Simulation summary

- hexagonal GeIr<sub>4</sub>Si (P-6m2): PBEsol formation enthalpy -0.18 eV atom⁻¹
- tetragonal KO<sub>6</sub>YZr<sub>2</sub> (P4/mmm): TPSS (remark: doubtful: it includes the strain energy of another functional's geometry) formation enthalpy -3.15 eV atom⁻¹
- rhombohedral silver aluminum disulfide (AgAlS<sub>2</sub>) (R3m): PBE+D3(BJ) formation enthalpy -0.82 eV atom⁻¹
- hexagonal LiNaSe<sub>2</sub> (P-6m2): LDA formation enthalpy -0.84 eV atom⁻¹
- hexagonal CoSb<sub>3</sub>Zr<sub>5</sub> (P6<sub>3</sub>/mcm): PBE formation enthalpy -0.68 eV atom⁻¹
- hexagonal HfTi<sub>3</sub> (P6<sub>3</sub>/mmc): LAK (remark: doubtful: it includes the strain energy of another functional's geometry) formation enthalpy 0.03 eV atom⁻¹
- tetragonal CoNiSi<sub>4</sub> (P4/nmm): r2SCAN (remark: doubtful: it includes the strain energy of another functional's geometry) formation enthalpy -0.41 eV atom⁻¹
- trigonal Ge<sub>15</sub>Pb (P3m1): PBE (remark: doubtful: it includes the strain energy of another functional's geometry) formation enthalpy 0.10 eV atom⁻¹
- trigonal MoS<sub>3</sub>SeW (P3m1): r2SCAN (remark: doubtful: it includes the strain energy of another functional's geometry) formation enthalpy -0.86 eV atom⁻¹
- tetragonal Pb<sub>2</sub>Se<sub>3</sub>Sn<sub>2</sub>Te (P4/mmm): r2SCAN formation enthalpy -0.46 eV atom⁻¹
- MoS<sub>4</sub>W, atomically thin sheet: PBE (remark: doubtful: it includes the strain energy of another functional's geometry) formation enthalpy -0.67 eV atom⁻¹
- triclinic O<sub>10</sub>PdPtTe<sub>4</sub> (P-1): r2SCAN (remark: doubtful: it includes the strain energy of another functional's geometry) formation enthalpy -0.88 eV atom⁻¹
- KSnF3 (Pm-3m): PBEsol formation enthalpy -2.38 eV atom⁻¹
- cubic molybdenum monocarbide (Fm-3m): MACE-MPA-0 (machine-learned potential) formation enthalpy 0.17 eV atom⁻¹; vs measured: MoC (phase not stated): formation enthalpy -2 kcal/mol (298 K)
- 2H-copper(I) gallium oxide: LDA formation enthalpy -1.54 eV atom⁻¹
- cubic LaZn<sub>2</sub> (Fd-3m): PET-OMAD-S (machine-learned potential) formation enthalpy -0.35 eV atom⁻¹; vs measured: LaZn2 (Imma): formation enthalpy -101 kJ/mol (give or take 0.061, at 298 K, by solution calorimetry in tin)
- CuAu-ordered GaInP<sub>2</sub>: PBE formation enthalpy -0.30 eV atom⁻¹
- Ag4Cl3Br (P4/mmm): TPSS (remark: doubtful: it includes the strain energy of another functional's geometry) formation enthalpy -0.25 eV atom⁻¹
- tetragonal NiPTi<sub>4</sub> (P4/mcc): revPBE (remark: doubtful: it includes the strain energy of another functional's geometry) formation enthalpy -0.58 eV atom⁻¹
- hexagonal N<sub>2</sub>WZr (P-6m2): r2SCAN (remark: doubtful: it includes the strain energy of another functional's geometry) formation enthalpy -0.89 eV atom⁻¹
- Mg3SeTe2 (P3m1): PBEsol+D3 (remark: doubtful: it includes the strain energy of another functional's geometry) formation enthalpy -0.92 eV atom⁻¹
- rhombohedral Hf<sub>2</sub>O<sub>10</sub>Zr<sub>3</sub> (R-3m): MACE-MPA-0 (machine-learned potential) formation enthalpy -3.53 eV atom⁻¹
- hexagonal AuInTe (P6<sub>3</sub>/mmc): PET-OMat-S (machine-learned potential) formation enthalpy -0.15 eV atom⁻¹
- Zr2VSnSe8 (P-3m1): vdW-DF-cx (remark: doubtful: it includes the strain energy of another functional's geometry) formation enthalpy -0.95 eV atom⁻¹